Calculated properties

Crystal, Space group, Theory, Mean atomic volume [Å^3/atom], lab value
Sc4Se3S, "R-3m, rhombohedral", r²SCAN, 19.7, -
NaSrHg, "I4/mmm, tetragonal", r2SCAN+rVV10, 32.3, -
PtAu3Ga2, "Cmc21, orthorhombic", r²SCAN, 16.9, -
TeOF2, "P21, monoclinic", r2SCAN+rVV10, 14.6, volume 15.07 Å³/atom (diffraction)
BaCdS2, Pnma, r²SCAN, 27.3, volume 26.38 Å³/atom (diffraction)
RuPt3, P4/mmm, r²SCAN, 14.8, -
Mg2Zr2Ti, "I4/mmm, tetragonal", r²SCAN, 21.7, -
KLaO2, "R-3m, rhombohedral", r2SCAN+rVV10, 18.3, volume 18.49 Å³/atom (diffraction)